Calculated properties

When InP (F-43m) at ambient pressure is measured, the volume is 25.03 Å³/atom (diffraction). According to DFT-PBEsol, InP (at 8 gigapascals) has a volume of 23.0 Å³/atom.
At the DFT-PBEsol level, TlKO₂ [R-3m] shows a volume of 15.5 Å³/atom.
At the DFT-PBEsol level, L21 InPd₂Y shows a volume of 18.7 Å³/atom.
When Sr (Fm-3m) is measured, the volume is 56.32 Å³/atom (diffraction). At the vdW-DF2 level, face-centered cubic Sr shows a volume of 50.3 Å³/atom.
According to rigid-ion Morse (force field), TiSiO4 [Cmmm] has a volume of 9.4 Å³/atom.
At the DFT-PBEsol level, elpasolite NaCs₂SbCl₆ shows a volume of 30.7 Å³/atom.
When Pt (Fm-3m) is measured, the volume is 15.09 Å³/atom (diffraction). According to DFT-r2SCAN, Pt has a volume of 15.3 Å³/atom.
Experimentally, Ba2N (R-3m) has a volume of 35.03 Å³/atom (293 K, diffraction). According to revPBE, Ba₂N [R-3m] has a volume of 34.9 Å³/atom.
At the DFT (LDA) level, SbAlN2 [R-3m] shows a volume of 11.4 Å³/atom.
According to PET-OMat-S+D3(BJ) (machine-learned potential), BiLiCs₂Cl₆ [Fm-3m] has a volume of 29.5 Å³/atom.
At the DFT-r2SCAN level, Hf₂Ge [I4/mcm] (ε_biax = +0.75% in the (001) plane) shows a volume of 19.4 Å³/atom.
According to DFT-PBEsol, B20 AlPt [P2₁3] has a volume of 14.4 Å³/atom.